With PBEsol, we obtain for Hg3 S5 Se1 Zn3 (#156) a lattice constant a of 3.971 Å, a c-axis length of 19.97 Å, a crystal density of 6.313 g/cm³ and a ⟨d_NN⟩ of 2.405 Å. With PBE, we obtain for Ni2MnIn (Fm-3m) a lattice constant a of 6.063 Å, a crystal density of 8.559 g/cm³ and a ⟨d_NN⟩ of 2.625 Å. When it is measured, a = 6.069 Å (L21, 298 K). With PBE+U, we obtain for Bi2 Mn2 O7 (#12) a lattice constant a of 6.864 Å, a b of 9.495 Å, a c-axis length of 5.601 Å and a β angle of the conventional unit cell of 99.20 deg. With r2SCAN, we obtain for Mo1 W3 (#166) ((0001) plane strained biaxially by +1%) a lattice constant a of 9.051 Å, a c-axis length of 2.723 Å, a crystal density of 16.70 g/cm³, a ⟨d_NN⟩ of 2.723 Å, a shortest W–neighbor distance in the first coordination shell of 2.723 Å and a longest W bond length in the first coordination shell of 2.766 Å. Calculations on Al1 Ni2 (#164) (+4.5% [11-20] uniaxial strain) with r2SCAN yield a lattice constant a of 3.943 Å, a c-axis length of 4.902 Å, a crystal density of 7.042 g/cm³, a ⟨d_NN⟩ of 2.402 Å, a shortest Ni–neighbor distance in the first coordination shell of 2.378 Å and a longest Ni bond length in the first coordination shell of 3.032 Å. Calculations on Mo1 Se3 Y1 (#156) with PBE+D3(BJ) yield a lattice constant a of 3.946 Å, a c-axis length of 9.524 Å, a crystal density of 5.454 g/cm³, a ⟨d_NN⟩ of 2.555 Å, a shortest Mo–neighbor distance in the first coordination shell of 2.423 Å and a longest Mo bond length in the first coordination shell of 2.459 Å. Calculations on Ga6AlP7 (R3m) with PBE yield a lattice constant a of 3.893 Å, a c-axis length of 66.72 Å, a crystal density of 3.767 g/cm³, a ⟨d_NN⟩ of 2.383 Å, a shortest Al–neighbor distance in the first coordination shell of 2.381 Å and a longest Al bond length in the first coordination shell of 2.381 Å. With PBE, we obtain for Ga2 O6 Zn3 (#160) ((0001) plane strained biaxially by +1%) a lattice constant a of 3.271 Å, a c-axis length of 41.80 Å, a crystal density of 5.550 g/cm³, a ⟨d_NN⟩ of 1.990 Å, a shortest Ga–neighbor distance in the first coordination shell of 1.889 Å and a longest Ga bond length in the first coordination shell of 2.116 Å. With PBE, we obtain for α-Si3N4 (P31c) (+0.5% biaxial strain in the (0001) plane) a lattice constant a of 7.850 Å, a c-axis length of 5.646 Å, a crystal density of 3.092 g/cm³, a ⟨d_NN⟩ of 1.743 Å, a shortest N–neighbor distance in the first coordination shell of 1.736 Å and a longest N bond length in the first coordination shell of 1.764 Å. When unstrained Si3N4 (trigonal, P31c) is measured, the density is 3.17 g/cm³. When unstrained Si3N4 (α, P31c) is measured, a = 7.748 Å (X-ray diffraction). With PBE, we obtain for C54 TiSi2 (#70) ((010) plane strained biaxially by -1.5%) a lattice constant a of 4.736 Å, a b of 8.292 Å, a c-axis length of 8.430 Å, a crystal density of 4.175 g/cm³, a ⟨d_NN⟩ of 2.507 Å and a shortest Ti–neighbor distance in the first coordination shell of 2.522 Å. As measured, TiSi2 (Fddd) has a = 4.8, b = 8.268, c = 8.552 Å (diffraction, on the paper's own axes). As measured, unstrained TiSi2 (Fddd) has a density of 4.043 g/cm³. With PBEsol, we obtain for Fe4 S1 Te3 (#25) ((100) plane strained biaxially by +1%) (remark: doubtful) a lattice constant a of 3.568 Å, a b of 7.302 Å, a c-axis length of 6.263 Å, a crystal density of 6.494 g/cm³, a ⟨d_NN⟩ of 2.349 Å and a shortest Te–neighbor distance in the first coordination shell of 2.484 Å. Calculations on TiTaC2 (R-3m) with PBE yield a lattice constant a of 3.125 Å, a c-axis length of 30.48 Å, a crystal density of 9.770 g/cm³ and a ⟨d_NN⟩ of 2.200 Å.